First-principles data

| Formula | Symmetry | System | measured | Theory | Remark | Average volume per atom [A^3/atom] |
|---|---|---|---|---|---|---|
| Mo2B | P-31m, #162 | - | Mo2B (I4/mcm): volume = 12.15 Å³/atom (diffraction) | SevenNet-l3i5 (machine-learned potential) | - | 13.0 |
| InCr4NiSe8 | F-43m, #216 | - | - | r²SCAN | - | 21.3 |
| Zn2ScPd3 | P4/mmm, #123 | - | - | PBEsol | - | 14.9 |
| PbGe3Se6 | Pm | - | - | rev-vdW-DF2 | doubtful: it relaxed to a cell whose proportions differ from the given one's by over 8% | 23.9 |
| hexagonal WC | P-6m2 | - | volume = 10.32 Å³/atom (diffraction) | HSE06 | - | 10.3 |
| LaAgZn2 | Fm-3m, #225 | - | - | rSCAN | - | 20.7 |
| HfTe5 | Cmcm, #63 | - | volume = 32.95 Å³/atom (diffraction) | r²SCAN+rVV10 | - | 33.6 |
| Cu2ZnCdGa2S6 | P1, #1 | +2.4% (001) biaxial strain | - | HSE06 | - | 20.8 |
| C18H4Cl4N4S4 | P-1, #2 | at a pressure of 1 GPa | C18H4Cl4N4S4 (P-1) at ambient pressure: volume = 13.47 Å³/atom (93 K, diffraction) | r²SCAN+D3(BJ) | - | 12.7 |
| Sb2Se3 | R-3m, #166 | at a pressure of 2 GPa | Sb2Se3 (Pnma) at ambient pressure: volume = 26.92 Å³/atom (diffraction) | PBEsol | - | 23.8 |
| LaInH6 | R-3m, #166 | - | - | optB86b-vdW | - | 10.7 |
| Sc2VAsO8 | I-4, #82 | -1% uniaxial deformation along [001] | - | PBEsol | - | 10.2 |
| BaPt4O8 | R-3m, #166 | - | - | PBEsol | - | 16.1 |
| ErTl3 | Pm-3m, #221 | - | volume = 25.32 Å³/atom (diffraction) | PBEsol | - | 26.0 |
| CoPdO3 | R3c, #161 | R3-ordered, unlike-pair fraction 100% | - | MACE-MPA-0 (machine-learned potential) | - | 10.9 |
| AlAsSe | P2_1/m, #11 | - | - | rev-vdW-DF2 | - | 26.4 |
| MgBr2 | I-42d, #122 | - | - | PET-OMAD-S (machine-learned potential) | - | 33.7 |
| Cs2LiRhF6 | Fm-3m, #225 | - | - | LDA | - | 14.4 |
| AsTe | Fm-3m, #225 | +0.5% uniaxial deformation along [001] | - | MACE-MPA-0 (machine-learned potential) | - | 26.0 |
| Au2AgSn4 | R-3m, #166 | - | - | OFR2 | - | 23.5 |
| IrNiSi4 | R-3m | +0.8% uniaxial strain along [0001] | - | r²SCAN | - | 14.2 |
| cubic perovskite SrNbO3 | Pm-3m, #221 | -0.8% (111) biaxial strain | unstrained SrNbO3 (Pnma): volume = 13.07 Å³/atom (diffraction) | CHGNet 0.3.0 (machine-learned potential) | - | 13.6 |
| KSrSb | P4/nmm, #129 | - | - | HSE06 | - | 44.4 |
| La2AlSi | Amm2, #38 | -1.5% (010) biaxial strain | - | r²SCAN | - | 27.0 |